Simulation summary

Formula  Symmetry  Case  Method  Result  measured
F4H2Mg  P2_1/c, monoclinic  -  r²SCAN+rVV10  magnetization M 0.00 Bohr magnetons per atom  -
H16N4P4  I-4, tetragonal  -  r²SCAN+D4  calculated density 1.20 g/cc; energy above the convex hull of competing phases 50 meV/atom  -
B2F7Na  C2/c, monoclinic  -  DFT (PBE)  magnetization M 0.00 Bohr magnetons per atom  -
Sr2CrOsO6  Fm-3m  -  DFT (r2SCAN)  calculated density 7.18 g/cc; E_coh per atom 5.65 eV per atom  -
Cr2PbS4  Fd-3m, cubic  -  DFT (r2SCAN)  maximum on-site magnetic moment 2.90 Bohr magnetons; net magnetization 0.46 T; energy advantage of parallel spin alignment over the best alternative arrangement 21.1 meV per magnetic atom  -
RbNaSe  P63/mmc  -  r²SCAN+rVV10  atomic volume 30.8 Å3/atom  -
CoO2Rb  Ama2, orthorhombic  transition: Néel  r²SCAN+U fit to orders, Monte Carlo  antiferromagnetic ordering temperature T_N by total-energy mapping 707 K  -
C2WZr  Pnma, orthorhombic  -  DFT (r2SCAN)  E_f -0.50 eV per atom  -
CoFeSi  Pnma, orthorhombic  -  DFT (r2SCAN)  E_f -0.28 eV per atom  -
Cu2LiNiS4  I-42m, tetragonal  -  DFT (r2SCAN)  maximum on-site magnetic moment 0.98 Bohr magnetons; net magnetization 0.10 T; absolute DOS spin polarization at E_F 40 %; energy advantage of parallel spin alignment over the best alternative arrangement 16 meV per magnetic atom  -
cubic perovskite Br3KMg  -  -  G0W0 with the Bethe-Salpeter equation (from r²SCAN)  lowest G₀W₀-BSE excitation energy at Q = 0 5.84 eV; calculated excitonic binding energy entering the optical bandgap 0.50 eV  -
KSr3GeCl3  I4mm  -  HSEsol  E_f -1.70 eV per atom  -
KNaWO4  I-4  -  hybrid DFT (HSE06)  calculated energy band gap 6.37 eV  -
ScF3  Pm-3m  -  DFT (PBE)  atomic volume 16.8 Å3/atom  volume 16.15 Å³/atom (300 K, diffraction)
LaO4P  Cmcm, orthorhombic  -  DFT (r2SCAN)  atomic volume 14.0 Å3/atom  LaO4P (P21/c): volume 12.74 Å³/atom (diffraction)
BaNi2O6Th  Fm-3m, cubic  -  r²SCAN+U  atomic volume 11.5 Å3/atom  -
Ba3I2O5Tb2  I4/mmm, tetragonal  -  r²SCAN+rVV10  calculated density 6.42 g/cc; energy above the convex hull of competing phases 39 meV/atom  -
CsKSnTe3  Cmcm, orthorhombic  -  DFT (PBE)  calculated density 3.84 g/cc; energy above the convex hull of competing phases 32 meV/atom; E_coh per atom 2.69 eV per atom  -
Br6Cs2GaSb  Fm-3m, cubic  -  r²SCAN+rVV10  E_f -1.26 eV per atom  -
GaSiTe  R-3m, rhombohedral  -  hybrid DFT (HSE06)  calculated minimum direct energy gap 1.64 eV  -
NaCl-type LaSb  -  -  DFT (r2SCAN)  calculated density 6.12 g/cc; energy above the convex hull of competing phases -291 meV/atom; E_coh per atom 4.77 eV per atom; DOS at the Fermi level 0.059 per eV per atom  cohesive energy 913 kJ/mol (heats of formation)
Hf2Ir2PtZn  P-3m1  -  DFT (r2SCAN)  calculated density 16.77 g/cc; energy above the convex hull of competing phases 85 meV/atom; E_coh per atom 6.54 eV per atom; DOS at the Fermi level 0.61 per eV per atom  -
HfLuO6Ta  C2/c, monoclinic  -  DFT (r2SCAN)  atomic volume 11.6 Å3/atom  -
MgGa2Se4  I-4  -  hybrid DFT (HSE06)  calculated minimum direct energy gap 2.88 eV; calculated density 4.40 g/cc; energy above the convex hull of competing phases -18 meV/atom  band gap 2.96 eV (defect chalcopyrite-like, tetragonal, powder, 300 K, UV-Vis-NIR diffuse reflectance)